Computed values

* Ni7Sn (P-6m2), on the lattice of Ni7Ge: HSE (remark: doubtful: a control may not isolate what it is meant to, or may not be quite as described) density of states within about 0.2 eV of the Fermi energy 0.267 states/eV per atom, spin polarisation of the electronic states near the Fermi level -15.34 %, maximum spin magnetic moment on a single atom 1.060 Bohr magnetons
* Hf<sub>3</sub>Pt (No. 223): WC density of states within about 0.2 eV of the Fermi energy 1.133 states/eV per atom
* BaLa<sub>2</sub>Pt (No. 166): vdW-DF-cx density of states within about 0.2 eV of the Fermi energy 1.110 states/eV per atom, mean magnitude of the group velocity on the Fermi surface 2.470 10⁵ m/s
* LaPd<sub>2</sub> (No. 227), lattice parameters set to YbPd<sub>2</sub> values: v2-sregTM density of states within about 0.2 eV of the Fermi energy 0.553 states/eV per atom
* Ni (Fm-3m), +0.75% uniaxial strain along [111]: TPSS density of states within about 0.2 eV of the Fermi energy 1.534 states/eV per atom, mean magnitude of the group velocity on the Fermi surface 2.939 10⁵ m/s, spin polarisation of the electronic states near the Fermi level -78.93 %, maximum spin magnetic moment on a single atom 0.658 Bohr magnetons, energy relative to the unstrained structure 0.529 meV per atom, σ<sub>uniaxial</sub> (tensile > 0) 2.689 GPa [measured: unstrained Ni (Fm-3m): ordered moment 0.6 μB (for Ni, reduced to saturation at 0 K)]
* NbMoAl<sub>6</sub> (No. 123): optB88-vdW density of states within about 0.2 eV of the Fermi energy 0.506 states/eV per atom
* B2 PdCu (Pm-3m): MS2 density of states within about 0.2 eV of the Fermi energy 0.982 states/eV per atom, mean magnitude of the group velocity on the Fermi surface 3.175 10⁵ m/s
* SrNiGa<sub>3</sub> (No. 107): GGA-PBEsol density of states within about 0.2 eV of the Fermi energy 0.504 states/eV per atom
* BaPdZn<sub>3</sub> (No. 221): GGA-PBEsol density of states within about 0.2 eV of the Fermi energy 0.552 states/eV per atom
* PbHg<sub>4</sub>S<sub>5</sub> (No. 139), at 2 GPa: r²SCAN density of states within about 0.2 eV of the Fermi energy 0.238 states/eV per atom
* YPd<sub>6</sub>Sb (No. 123): optB88-vdW density of states within about 0.2 eV of the Fermi energy 0.452 states/eV per atom
* rhombohedral LaNiO<sub>3</sub>, [1-100] axis strained by +2.4%, remaining dimensions unchanged: LDA (remark: doubtful: the average over energy may be far from the value at the Fermi level itself, and can even change the other way) density of states within about 0.2 eV of the Fermi energy 0.436 states/eV per atom